Task: estimate the r²SCAN+rVV10 result for NiAs-type MnSe (P6_3/mmc, No. 194).
Answer: crystallographic density Dx 5.72 g/cm³, energy above the convex hull of competing phases -199 meV atom⁻¹ and atomization energy per atom 4.01 eV atom⁻¹
In experiments on MnSe (Fm-3m), the density is 5.59 g/cm³ and the cohesive energy is 680 kJ/mol (heats of formation).

Task: estimate the DFT (r2SCAN) result for Li3VO4 (Pmn2_1, No. 31) (remark: without LO-TO splitting).
Answer: highest-frequency Γ mode without LO–TO splitting 853 cm⁻¹
As measured, Li3VO4 (Pmn21) has a highest zone-centre phonon of 884 cm⁻¹ (powder, infrared absorption).